compound & space group & system & experiment & functional & remark & result \\
\hline
ZnSbO2I & P21/m & - & - & r2SCAN & doubtful: it relaxed to a cell whose proportions differ from the given one's by over 8% & heat of formation -1.26 eV atom⁻¹ \\
Ga2MgSe3Te & P1 & - & - & LDA & - & hole effective mass mh* harmonically averaged over directions 0.314 m_0 \\
Pd4NbTa & Pmmm & - & - & LDA & - & mean density of states in a window of roughly ±0.2 eV centred on EF 0.632 states/eV per atom \\
rhombohedral Bi2Te3 & R-3m & - & volume = 33.87 Å³/atom (diffraction) & PET-OMat-S+D3(BJ) (machine-learned potential) & - & V/N 33.8 Å³/atom \\
Cu2BeSiS4 & I-42m & +2% isotropic strain within the (100) plane & - & PET-MAD-S 1.6 (machine-learned potential) & - & strain energy per atom 4.685 meV per atom; mean in-plane normal stress in the tension-positive convention 2.249 GPa \\
GePTe3 & R-3 & +3% isotropic strain within the (0001) plane & - & r2SCAN+D3(BJ) & doubtful: it relaxed to a cell whose proportions differ from the given one's by over 8% & lowest optical phonon frequency at Γ (imaginary shown as negative) 36.04 cm⁻¹ \\
AlYLaCd & F-43m & - & - & PBEsol & - & mean density of states in a window of roughly ±0.2 eV centred on EF 0.878 states/eV per atom; Fermi-surface average of vF 2.738 10⁵ m/s; arithmetic mean of the Voigt and Reuss shear moduli 30.33 GPa; E_Hill 77.66 GPa; single-crystal elastic constant C11 78.67 GPa; single-crystal elastic constant C12 48.93 GPa \\
TiAs & P-6m2 & -3% isotropic strain within the (0001) plane & - & MACE-MPA-0 (machine-learned potential) & without LO-TO splitting & top zone-centre optical mode 240 cm⁻¹ \\
W2YNaO8 & I-4 & - & - & PBEsol & - & single-crystal elastic constant C33 129.0 GPa; single-crystal elastic constant C44 24.85 GPa; Poisson's ratio (Voigt–Reuss–Hill average) 0.343; isotropic aggregate VP 4.232 km/s; speed of sound (shear waves, polycrystal) 2.067 km/s; ΘD (elastic) 298.1 K \\
Ca4PSbBr2 & P2/m & - & - & r2SCAN & doubtful & static dielectric constant ε0 16.3 \\
Ga2In3As4Sb & R3m & pressurized to 3 GPa & - & PET-OMAD-S (machine-learned potential) & without LO-TO splitting & top zone-centre optical mode 265 cm⁻¹ \\
TaFeF6 & Fm-3m & - & - & PET-OMat-S (machine-learned potential) & - & V/N 16.9 Å³/atom \\
AlGa2NP2 & Imm2 & -2% isotropic strain within the (001) plane & - & r2SCAN & - & longest center-to-vertex distance in the N coordination polyhedron 2.082 angstrom; ε⊥ (normal to the (001) plane) 2.085 % \\
Hg4SiGe3Te4 & P3m1 & - & - & LDA & doubtful & mean density of states in a window of roughly ±0.4 eV centred on EF 0.205 states/eV per atom \\
RuCa4 & Pm-3m & - & - & HISS & - & lowest optical phonon frequency at Γ (imaginary shown as negative) 61.40 cm⁻¹ \\
Pd3Se2 & R32 & pressurized to 5 GPa & - & HSEsol & - & theoretical electronic band gap 0.00 eV \\
CuKS & P6_3/mmc & - & - & MACE-MPA-0 (machine-learned potential) & - & bulk modulus B0 36 GPa \\
Mn2N & P6_3/mmc & pressurized to 2 GPa & - & HSE06 & - & theoretical electronic band gap 0.00 eV \\
SnNb4C2P & P-6m2 & constrained to the Nb4GaC2P lattice & - & PBEsol & doubtful: the average over energy may be far from the value at the Fermi level itself, and can even change the other way & mean density of states in a window of roughly ±0.2 eV centred on EF 0.397 states/eV per atom \\
OsB & Immm & - & - & HSE06 & - & mean density of states in a window of roughly ±0.2 eV centred on EF 0.171 states/eV per atom; Fermi-surface average of vF 10.06 10⁵ m/s \\
AlCdPSe & R3m & - & - & PBEsol & - & bulk modulus B0 68 GPa \\
Al3ScN4 & Amm2 & +2% isotropic strain within the (010) plane & - & PBEsol & - & V/N 11.7 Å³/atom \\
GaNaO2 & I-42d & -1% isotropic strain within the (100) plane & - & mBJ & - & theoretical lowest direct bandgap 5.492 eV \\
AuSrSb & P-6m2 & - & AuSrSb (P63/mmc): volume = 27.40 Å³/atom (diffraction) & PET-MAD-S 1.6 (machine-learned potential) & - & V/N 28.3 Å³/atom \\
GeSe2 & P6_3mc & -4.5% isotropic strain within the (0001) plane & - & optPBE-vdW & - & mean density of states in a window of roughly ±0.2 eV centred on EF 0.376 states/eV per atom; strain energy per atom 44.61 meV per atom; mean in-plane normal stress in the tension-positive convention -6.901 GPa \\
Mg2NbPd3 & P4/mmm & -1% biaxial strain in the (100) plane & - & PBEsol & - & V/N 15.3 Å³/atom \\
ZrTi2CuCd2 & I4/mmm & - & - & AM05 & - & theoretical electronic band gap 0.00 eV \\
W2FeB2 & Immm & - & - & PET-OMAD-S (machine-learned potential) & without LO-TO splitting & top zone-centre optical mode 637 cm⁻¹ \\
CuNiIr & I4mm & - & - & PBEsol & - & single-crystal elastic constant C13 206.1 GPa; single-crystal elastic constant C33 264.4 GPa; single-crystal elastic constant C44 139.6 GPa; Poisson's ratio (Voigt–Reuss–Hill average) 0.320; isotropic aggregate VP 5.102 km/s; speed of sound (shear waves, polycrystal) 2.623 km/s \\
Zn4BaGe2Si & P4/mmm & - & - & r2SCAN & - & heat of formation -0.24 eV atom⁻¹ \\
WHfMo2S8 & P-6m2 & on the lattice of WTiMo2S8 & - & HSE06+D3(BJ) & - & theoretical electronic band gap 0.00 eV \\
GaIn4BAs6 & Cm & - & - & HSE06 & - & heat of formation -0.17 eV atom⁻¹ \\